Simulation summary

* Nb3MoAs6 in Cm: r2SCAN lattice constant a 13.69 Å, b-axis lattice constant 3.349 Å, unit cell dimension c 9.910 Å, mass per unit volume 7.269 g/cm³, average nearest-neighbour interatomic distance 2.552 Å, interaxial angle β in the conventional cell 124.1 deg
* SnNb2O6 in C2/c, +4.5% (001) biaxial strain: r2SCAN lattice constant a 17.95 Å, b-axis lattice constant 5.109 Å, unit cell dimension c 5.419 Å, mass per unit volume 5.357 g/cm³, average nearest-neighbour interatomic distance 1.928 Å, shortest Nb–X distance (X in the first shell) 1.845 Å [measured: SnNb2O6 (C2/c): a = 17.12 Å (film, 20 nm, X-ray diffraction, on the paper's own axes)]
* γ-PdCl2 in P21/c: r2SCAN+rVV10 lattice constant a 5.517 Å, b-axis lattice constant 3.829 Å, unit cell dimension c 6.456 Å, mass per unit volume 4.529 g/cm³, average nearest-neighbour interatomic distance 2.313 Å, interaxial angle β in the conventional cell 107.6 deg [measured: PdCl2 (orthorhombic, Pnnm): density 4 g/cm³ (291 K)]
* K2NaLaF6 in I4/m: HSE06 lattice constant a 6.301 Å, unit cell dimension c 9.148 Å, mass per unit volume 3.238 g/cm³, average nearest-neighbour interatomic distance 2.390 Å
* Ni7Sn in P-6m2: r2SCAN lattice constant a 5.093 Å, unit cell dimension c 4.148 Å, mass per unit volume 9.437 g/cm³, average nearest-neighbour interatomic distance 2.485 Å, shortest Sn–X distance (X in the first shell) 2.547 Å, longest center-to-vertex distance in the Sn coordination polyhedron 2.589 Å
* Ag3InGa2Se6 in C2/m: r2SCAN lattice constant a 6.649 Å, b-axis lattice constant 11.55 Å, unit cell dimension c 6.961 Å, mass per unit volume 6.905 g/cm³, average nearest-neighbour interatomic distance 2.685 Å, interaxial angle β in the conventional cell 108.9 deg
* ThCuPO in P4/nmm: r2SCAN lattice constant a 3.893 Å, unit cell dimension c 8.306 Å, mass per unit volume 9.038 g/cm³, average nearest-neighbour interatomic distance 2.392 Å [measured: a = 3.894 Å]
* AuCu5 in Pmmn, -0.75% uniaxial deformation along [001]: r2SCAN lattice constant a 3.650 Å, b-axis lattice constant 7.890 Å, unit cell dimension c 5.225 Å, mass per unit volume 11.36 g/cm³, average nearest-neighbour interatomic distance 2.538 Å, shortest Au–X distance (X in the first shell) 2.597 Å